First-principles data

monoclinic HfVO4 [C2/m, monoclinic] by r2SCAN -> average volume per atom 12.9 Å^3/atom
orthorhombic Cs2PdF3Br [Amm2, orthorhombic], -1.5% isotropic strain within the (001) plane by SevenNet-0+D3(BJ) (machine-learned potential) -> average volume per atom 26.3 Å^3/atom
tetragonal TaF5 [P4/n, tetragonal] by r²SCAN+D3(BJ) -> average volume per atom 13.2 Å^3/atom [lab value: TaF5 (C2/m): volume = 14.23 Å³/atom (diffraction)]
1T-HfSe2 [P-3m1], +1.5% uniaxial strain along [0001] by LDA -> average volume per atom 23.5 Å^3/atom